DFT results

dipotassium hexaiodorhenate (Fm-3m) by HSE06@PBE (remark: not the ground state) => maximum site-projected spin moment 2.175 μB
Fe2AsCl, atomically thin sheet by HSE06 => maximum site-projected spin moment 3.019 μB
VMg4N4 (P-43m) by HSEsol => maximum site-projected spin moment 1.224 μB
Al4CuMgO8 (F-43m) by PW91 => maximum site-projected spin moment 0.603 μB
tolbachite (copper dichloride) (C2/m) by LDA => maximum site-projected spin moment 0.000 μB [experiment: ordered moment 0.5 μB (for Cu, at 2 K, by neutron diffraction, on a powder)]
Ga2Ag2Ce (I4/mmm) by SCAN => maximum site-projected spin moment 0.872 μB
Mo3TaS5Se3 (P3m1), biaxially strained by +1% in the (0001) plane by rev-vdW-DF2 (remark: doubtful) => maximum site-projected spin moment 0.196 μB
Cr3Sr2O8 (C2/m) by PBE+U => maximum site-projected spin moment 2.230 μB
NiMn2SnO6 (R3), +3% biaxial strain in the (0001) plane by WC => maximum site-projected spin moment 3.959 μB
Co6MgNaSi4 (Imm2) by PBE => maximum site-projected spin moment 0.000 μB
VTiO4 (Pmn2_1) by HSE03 => maximum site-projected spin moment 0.764 μB
Cu2CoSiS4 (I-42m), at 10 GPa by HSE06 => maximum site-projected spin moment 2.333 μB
FeCu2GeSe4 (I-42m), cell parameters taken from Cu2FeSnSe4 by HSE06 => maximum site-projected spin moment 3.547 μB
Fe3MnSb8O16 (C222) by r2SCAN => maximum site-projected spin moment 4.520 μB
TiFe2PbO6 (R3) by PBE => maximum site-projected spin moment 3.720 μB
NiYBO4 (Pnma) by PBE+U => maximum site-projected spin moment 1.810 μB